First-principles data

## Ca2P2S6 (P21/c)
HSE06 results
theoretical VBM–CBM gap: 4.2 eV

## monoclinic Ba2TiO4, (001)-oriented surface
r²SCAN+rVV10 results
remark: about 1.0 eV more on a face of like energy
E_vac − E_CBM (semilocal DFT): -0.35 eV
depth of the valence band maximum below the vacuum level in semilocal DFT: 4.43 eV

## tetragonal MgHg4Te5 (#119), (100)-oriented surface, against: water
r²SCAN+rVV10 results
depth of the valence band maximum below the vacuum level in semilocal DFT: 5.11 eV
E_vac − E_CBM (semilocal DFT): 4.92 eV

## hexagonal LaAuIn (#189)
r²SCAN results
cell volume per atom: 25 Å^3/atom
experiment: volume 24.79 Å³/atom (diffraction)

## orthorhombic RbLiCeO3 (#63)
r²SCAN results
density: 4.74 g cm⁻³
energy above the convex hull of competing phases: -7 meV per atom
energy of cohesion: 5.19 eV atom⁻¹

## hexagonal YHgIn (#186), (10-12)-oriented surface
r²SCAN results
surface energy σ: 1.0 J/m2

## Th3AsN3 (R3m)
r²SCAN+rVV10 results
E_form: -1.9 eV atom⁻¹

## triclinic Na15Ba12MoAs16 (#1)
r²SCANh results
remark: the magnetic order is undecided
largest local moment: 0.72 μ_B
magnetization: 0.01 T

## Ga3AlN4 (Pm)
r²SCAN+rVV10 results
density: 5.48 g cm⁻³
energy above the convex hull of competing phases: 4 meV per atom
energy of cohesion: 4.95 eV atom⁻¹

## rhombohedral ScSb3Te6 (#166), Rh at the Sb position
the study of a defect (r²SCAN+rVV10, against HSE06's band edges) results
E_f(defect) at E_F = (E_V + E_C)/2 for the most favorable chemical potentials: 1.01 eV

## AgPtO2 (P2/m), (100) surface
r²SCAN results
remark: may be polar
surface energy σ: 0.9 J/m2

## hexagonal Sc2BiSe (#194)
r²SCAN+rVV10 results
cell volume per atom: 24 Å^3/atom

## Li5Ba2Cd12 (R-3m)
r²SCAN+rVV10 results
shear modulus: 17 GPa
modulus of elasticity: 45 GPa

## tetragonal Y4Ga2N (#139)
r²SCAN+rVV10 results
magnetic moment per atom: 0.0 Bohr magnetons per atom

## orthorhombic CsMgAlF6 (#74)
r²SCAN+rVV10 results
cell volume per atom: 14 Å^3/atom

## orthorhombic Sc2AlSi (#38)
r²SCAN+rVV10 results
cell volume per atom: 19 Å^3/atom